Computed values

[DFT (PBE)] orthorhombic TaW2 (space group Fmmm): volume = 16.6 Å^3/atom
[DFT-LDA] BaTiS3 (space group Amm2): volume = 21.1 Å^3/atom; vs measured: BaTiS3 (P63/mmc): volume = 22.92 Å³/atom (diffraction)
[DFT-LDA] orthorhombic MnNiP (space group Pnma): volume = 10.6 Å^3/atom
[MACE-MPA-0 (machine-learned potential)] orthorhombic TiGeSi (space group F222): volume = 15.1 Å^3/atom
[r2SCAN meta-GGA] MgCdZn2S4 (space group P3m1): volume = 21.7 Å^3/atom
[DFT (PBE)] alpha-NaAlO2, (0001)-plane biaxial strain: -1.2%: volume = 9.6 Å^3/atom
[r²SCAN+rVV10] orthorhombic CrO3 (space group Ama2), (001)-plane biaxial strain: -2.4%: volume = 13.3 Å^3/atom; vs measured: unstrained CrO3 (Ama2): volume = 14.71 Å³/atom (diffraction)
[rSCAN] tetragonal In3AsSb2 (space group I-4m2): volume = 33.0 Å^3/atom
[PET-OMat-S (machine-learned potential)] trigonal ordered Ta0.375Nb0.625N (space group P3m1): volume = 11.0 Å^3/atom
[PET-OMat-S (machine-learned potential)] hexagonal Mg10LiPb (space group P-62m): volume = 23.1 Å^3/atom
[MACE-MPA-0 (machine-learned potential)] Sr2ZrNbO6 (space group P4/mmm): volume = 14.2 Å^3/atom
[DFT (PBE)] t-HfO2: volume = 11.3 Å^3/atom; vs measured: HfO2 (P21/c): volume = 11.53 Å³/atom (diffraction)
[DFT (PBEsol)] tetragonal ordered Zn2Sn0.5Si0.5O4 (space group I-4): volume = 12.4 Å^3/atom
[DFT (PBE)] tetragonal KSn2Cl5 (space group I4/mcm): volume = 29.5 Å^3/atom
[Stillinger-Weber (force field)] CdS (space group R3m), started as R3m (form 1): volume = 24.8 Å^3/atom; vs measured: CdS (F-43m): volume = 24.81 Å³/atom (diffraction)
[r2SCAN meta-GGA] Zr2CN (space group R-3m): volume = 12.6 Å^3/atom
[r²SCAN+D3(BJ)] hexagonal LiC (space group P6_3/mmc): volume = 11.1 Å^3/atom; vs measured: LiC (Immm): volume = 11.99 Å³/atom (diffraction)
[MACE-MPA-0 (machine-learned potential)] rhombohedral Li4Mg2PbSn (space group R-3m): volume = 19.2 Å^3/atom
[DFT (PBE)] monoclinic GeSi2O6 (space group C2): volume = 13.7 Å^3/atom
[Tersoff (force field)] monoclinic ordered Si0.5Ge0.5 (space group Cm): volume = 21.3 Å^3/atom
[rSCAN] PdZnAl (space group F-43m): volume = 17.0 Å^3/atom
[DFT (PBE)] rhombohedral RhPt (space group R-3m), (10-10)-plane biaxial strain: -3%: volume = 14.4 Å^3/atom
[SevenNet-0 (machine-learned potential)] trigonal Cu2SnF6 (space group P-31m): volume = 13.3 Å^3/atom
[DFT (PBE)] rhombohedral Ag6SiWO8 (space group R3): volume = 15.9 Å^3/atom
[DFT (PBEsol)] trigonal MgGeN2 (space group P3m1), +1.5% [0001] uniaxial strain: volume = 12.1 Å^3/atom
[MACE-MPA-0 (machine-learned potential)] monoclinic TiTaVSi6 (space group P2), (001)-plane biaxial strain: -2%: volume = 13.4 Å^3/atom
[GFN1-xTB (tight binding)] trigonal ordered MoS0.5Se1.5 (space group P3m1), (0001)-plane biaxial strain: +2% (remark: doubtful: it relaxed to a cell whose proportions differ from the given one's by over 8%): volume = 20.3 Å^3/atom
[r²SCAN+D3(BJ)-ATM] orthorhombic ordered AlP0.25As0.5Sb0.25 (space group Amm2): volume = 23.6 Å^3/atom
[r2SCAN meta-GGA] tetragonal SrRu2PbO6 (space group P4/mmm), at 2 gigapascals: volume = 12.1 Å^3/atom
[DFT (PBEsol)] orthorhombic ZrTiVSi3 (space group Amm2): volume = 15.1 Å^3/atom
[SevenNet-l3i5 (machine-learned potential)] ReSeO6 (space group P6/mmm): volume = 14.2 Å^3/atom
[PET-OMat-S+D3(BJ) (machine-learned potential)] Bi2OTe2 (space group P4/nmm): volume = 27.8 Å^3/atom